Computed values

cadmium mercury sulfide CdHgS2 (R3m), gallium on the cadmium site, 1 in every 7 substituted by PBE => calculated energy gap between occupied and unoccupied states 0.000 eV
α-GeSe, 2D sheet, 4-layer slab by LDA => ionization potential 4.85 eV; vs expt.: GeSe (orthorhombic (GeS-type, Pnma)): ionisation energy = 5.47 eV (photoemission)
calcium cadmium iodide CaCdI4 (P2/m), 2D sheet, number of layers: 1 by r2SCAN+rVV10 => E_vac − E_CBM 3.98 eV
titanium tin selenide TiSnSe4 (P3m1), neutral selenium vacancy defect (site 2 of 4), 24-atom supercell, referenced to the pure elements by r2SCAN (remark: doubtful: it includes the strain energy of another functional's geometry) => energy of formation 1.63 eV
Ag3Cu5O4 (P2/m), neutral Ag vacancy (site 2 of 3), 24-atom cell by PBE+D3 (remark: doubtful) => net spin magnetization integrated over the cell 0.301 μ_B, largest on-site spin moment 0.022 μ_B
intermetallic TaAl (P4/mmm), neutral tantalum self-interstitial, simulation box of 32 atoms by PBE => mean density of states in a window of roughly ±0.4 eV centred on E_F 0.523 states/eV per atom
AuCrS2 (R-3m), neutral O interstitial, 28-atom cell by r2SCAN => calculated maximum bandgap in the neighbourhood of the Fermi energy 1.169 eV, calculated energy gap between occupied and unoccupied states 1.169 eV
Ba3SrMo4O16 (P1), F substituting for O (site 16 of 16), 1 in 32 by r2SCAN => ΔE_sub 0.25 eV
In2Ga4As5Sb (Cm), magnesium on the indium site (next to 4 As), 25% Mg-doped by PBEsol => a 15.42 Å, unit cell dimension b 4.051 Å, c lattice constant 10.03 Å, average distance from the impurity site to the 4 nearest atoms 2.571 Å, atomic volume change ΔΩ/Ω_0 -1.206 %
aluminum oxide Al2O3, (0001) slab, approximately 9 Å thick, with V on the outermost Al sites by PBEsol (remark: doubtful) => largest on-site spin moment 1.701 μ_B
MnHgSe2 (Cm) by LDA => largest on-site spin moment 4.072 μ_B
Li2Sn5 (P4/mbm), (100) surface, 10.2 Å film by PBEsol => specific surface energy 0.58 J m⁻²